Mg5Pd2 (P63/mmc): calculated and measured properties

### Volume
| source | value | notes |
|---|---|---|
| DFT (r2SCAN) | 18.88 Å³/atom | calculated |
| expt. | 18.99 Å³/atom | diffraction |
| expt. | 18.86 Å³/atom | diffraction |

### Formation energy
| source | value | notes |
|---|---|---|
| DFT (r2SCAN) | -0.468 eV/atom | calculated |
| expt. | -328 kJ/mol, or -0.485 eV/atom | formation enthalpy, Mg5Pd2 intermetallic, 298 K, solution calorimetry in liquid Al |